{"formula": "Ge2O6TiZr", "sg": "I4mm, #107", "xc": "PBEsol", "remark": "without LO-TO splitting", "highest zone-center phonon frequency [cm-1]": 843}
{"formula": "YTe", "sg": "P-6m2", "xc": "MACE-MPA-0 (machine-learned potential)", "remark": "without LO-TO splitting", "highest zone-center phonon frequency [cm-1]": 145}
{"formula": "BLiS2", "sg": "R3m, #160", "xc": "PBEsol", "remark": "without LO-TO splitting", "highest zone-center phonon frequency [cm-1]": 944}
{"formula": "GaN6Sc5", "sg": "P-6m2, #187", "xc": "PET-OMAD-S (machine-learned potential)", "remark": "without LO-TO splitting", "highest zone-center phonon frequency [cm-1]": 676}
{"formula": "Co2MoTi3", "sg": "Fmm2, #42", "xc": "SevenNet-0 (machine-learned potential)", "remark": "without LO-TO splitting", "highest zone-center phonon frequency [cm-1]": 255}
{"formula": "Pb3CdS4", "sg": "R-3m", "xc": "PET-MAD-S 1.6 (machine-learned potential)", "remark": "without LO-TO splitting", "highest zone-center phonon frequency [cm-1]": 248}
{"formula": "ClO4Tl", "sg": "F-43m, #216", "case": "+2.25% (110) biaxial strain, out-of-plane dimension fixed", "xc": "PBE", "remark": "without LO-TO splitting", "highest zone-center phonon frequency [cm-1]": 992}
{"formula": "L10 GaTi", "sg": "P4/mmm, #123", "xc": "PBE", "remark": "without LO-TO splitting", "highest zone-center phonon frequency [cm-1]": 259}
{"formula": "AlGaIn2Sb4", "sg": "Pmm2, #25", "xc": "MACE-MPA-0 (machine-learned potential)", "remark": "without LO-TO splitting", "highest zone-center phonon frequency [cm-1]": 278}
{"formula": "Cl2Mg", "sg": "Pnnm, #58", "xc": "PET-OMAD-S (machine-learned potential)", "remark": "without LO-TO splitting", "highest zone-center phonon frequency [cm-1]": 314}
{"formula": "Li5OSb", "sg": "F-43m, #216", "case": "lattice fixed to that of Li5BiO", "xc": "MACE-MPA-0 (machine-learned potential)", "remark": "without LO-TO splitting", "highest zone-center phonon frequency [cm-1]": 757}
{"formula": "Sc3InAl2N6", "sg": "P4mm", "case": "-0.8% biaxial strain in the (001) plane", "xc": "PBE", "remark": "without LO-TO splitting", "highest zone-center phonon frequency [cm-1]": 778}
{"formula": "CoW7", "sg": "Cmmm, #65", "xc": "MACE-MPA-0 (machine-learned potential)", "remark": "without LO-TO splitting", "highest zone-center phonon frequency [cm-1]": 184}
{"formula": "Ba3ZrSn2O9", "sg": "P4/mmm", "xc": "MACE-MPA-0 (machine-learned potential)", "remark": "without LO-TO splitting", "highest zone-center phonon frequency [cm-1]": 657}
{"formula": "Ge", "sg": "P43212, #96", "case": "+2.4% uniaxial deformation along [110], cell otherwise fixed", "xc": "GFN1-xTB (tight binding)", "remark": "without LO-TO splitting", "highest zone-center phonon frequency [cm-1]": 204, "measured": "Ge (Fd-3m): highest zone-centre phonon = 300 cm⁻¹ (at room temperature, by Raman spectroscopy, on intrinsic Ge)"}
{"formula": "S4SnZr", "case": "2D slab, +2.4% in-plane uniaxial strain perpendicular to the shortest lattice vector, other dimensions fixed", "xc": "rev-vdW-DF2", "remark": "without LO-TO splitting", "highest zone-center phonon frequency [cm-1]": 332}